With HISS, we obtain for rhombohedral MnHfF<sub>6</sub> [R-3, rhombohedral] a magnetic moment of 0.6 μB/atom.

Calculations on SnRuLi2O6 (100) [Pnn2] (slab thickness = 4.9 Å) with DFT (PBEsol) yield a magnetic moment of 0.0 μB/atom.

In experiments on UAsTe (I4/mmm), the saturation moment per atom is 0.43 μB (magnetization). Calculations on tetragonal UAsTe [P4/nmm, tetragonal] with HSE12s yield a magnetic moment of 0.7 μB/atom.

With HSE06 hybrid DFT, we obtain for the (11-20) surface of Fe2Co2Ni [R3m] (3.7 Å film) a magnetic moment of 2.2 μB/atom.

Calculations on a (100) slab of ThCr2Si2-type TbFe2Ge2 (slab thickness = 7.9 Å) with DFT (PBEsol) yield a magnetic moment of 1.7 μB/atom.

With HSE06 hybrid DFT, we obtain for the trigonal Sc<sub>2</sub>MnRh<sub>3</sub>(11-20) surface [P-3m1, trigonal] (8.8 Å film) a magnetic moment of 0.8 μB/atom.

With HSE06 hybrid DFT, we obtain for a (11-20) slab of Mn<sub>2</sub>ZnC (about 8 Å thick (on the ordered crystal's own axes), with Cr for the outermost Mn) a magnetic moment of 1.5 μB/atom.

Calculations on monoclinic MnRhCl<sub>6</sub> [C2, monoclinic] with MS-PBEl yield a magnetic moment of 0.5 μB/atom.

Calculations on the trigonal Fe<sub>2</sub>Co<sub>3</sub>Ge(10-10) surface [P-3m1, trigonal] (3.4 Å film) with DFT (PBEsol) yield a magnetic moment of 1.7 μB/atom.

Calculations on the (110) surface of Fe2CoPt3 [P2/m] (9.2 Å film) with DFT (PBEsol) yield a magnetic moment of 1.5 μB/atom.

Calculations on the hexagonal Fe<sub>2</sub>Mo(10-10) surface [P6<sub>3</sub>/mmc, hexagonal] (8.0 Å film) with r2SCAN meta-GGA yield a magnetic moment of 1.8 μB/atom.

Calculations on the tetragonal CeRuAsO(1 0 1) surface [P4/nmm, tetragonal] (7.2 Å film) with DFT (PBEsol) yield a magnetic moment of 0.1 μB/atom.

Calculations on the trigonal FeCo<sub>3</sub>Pd<sub>2</sub>(10-10) surface [P-3m1, trigonal] (4.5 Å film) with HSEsol (remark: doubtful: the run may have ended in a false, metastable or unconverged electronic or spin state) yield a magnetic moment of 1.6 μB/atom.

With DFT-LDA, we obtain for hexagonal Ta<sub>3</sub>V<sub>3</sub>Si<sub>2</sub>Ge [P-6, hexagonal] a magnetic moment of 0.1 μB/atom.

Calculations on MnFe3Co [Imm2] with HISS yield a magnetic moment of 2.8 μB/atom.

With DFT (PBEsol), we obtain for the tetragonal Ir<sub>2</sub>NiO<sub>6</sub>(1 0 1) surface [P4<sub>2</sub>/mnm, tetragonal] (8.0 Å film) a magnetic moment of 0.1 μB/atom.

Calculations on cubic PuBi (plutonium monobismuthide) [Fm-3m, cubic] with HSE06 hybrid DFT (remark: not the ground state) yield a magnetic moment of 2.6 μB/atom.

Calculations on the (11-20) surface of hexagonal perovskite RbCoCl3 [P63/mmc] (10.4 Å film) with HSE06 hybrid DFT yield a magnetic moment of 0.6 μB/atom.

With TASK, we obtain for tetragonal IrCo<sub>4</sub> [I4/m, tetragonal] a magnetic moment of 1.8 μB/atom.

With DFT (PBEsol), we obtain for orthorhombic Cr<sub>3</sub>Pt<sub>2</sub>Au<sub>3</sub> [Cmmm, orthorhombic] (remark: not the ground state; doubtful: it relaxed to a cell whose proportions differ from the given one's by over 8%) a magnetic moment of 1.4 μB/atom.

Calculations on CrSb3Se8 [R-3m] with rev-vdW-DF2 yield a magnetic moment of 0.2 μB/atom.

With DFT (PBEsol), we obtain for HfTaMn2 [Fm-3m] a magnetic moment of 0.1 μB/atom.

Calculations on the monoclinic LiVTiSe<sub>4</sub>(0 1 0) surface [Cm, monoclinic] (8.7 Å film) with DFT (PBEsol) yield a magnetic moment of 0.2 μB/atom.

Calculations on A-type samarium oxide with PBEsol+SOC yield a magnetic moment of 2.0 μB/atom.

With DFT (PBEsol), we obtain for tetragonal Rb<sub>3</sub>NiO<sub>2</sub> [P4<sub>2</sub>/mnm, tetragonal] a magnetic moment of 0.2 μB/atom.

With vdW-DF-C09, we obtain for the monoclinic NbV<sub>2</sub>Ga<sub>2</sub>(0 0 1) surface [C2/m, monoclinic] (4.8 Å film) a magnetic moment of 0.8 μB/atom.

With DFT (PBEsol), we obtain for CsNiC2N2Br [I4/mmm] a magnetic moment of 0.1 μB/atom.

With HISS, we obtain for a (100) slab of YMnSiN (about 7 Å thick (on the ordered crystal's own axes)) a magnetic moment of 0.9 μB/atom.

With r2SCAN meta-GGA, we obtain for monoclinic Ni<sub>5</sub>Co<sub>2</sub>Cu<sub>4</sub> [Cm, monoclinic] a magnetic moment of 0.6 μB/atom.

With r2SCAN meta-GGA, we obtain for the (110) surface of Fe5PtPd3Ni [P4mm] (7.5 Å film) a magnetic moment of 1.8 μB/atom.

With LDA+U, we obtain for the tetragonal K<sub>2</sub>NiO<sub>2</sub>(1 1 0) surface [I4/mmm, tetragonal] (11.1 Å film) a magnetic moment of 0.4 μB/atom.

With HSE06 hybrid DFT, we obtain for the tetragonal Ni<sub>3</sub>Cu(1 1 0) surface [P4/mmm, tetragonal] (3.5 Å film) (remark: doubtful: the run may have ended in a false, metastable or unconverged electronic or spin state) a magnetic moment of 0.6 μB/atom.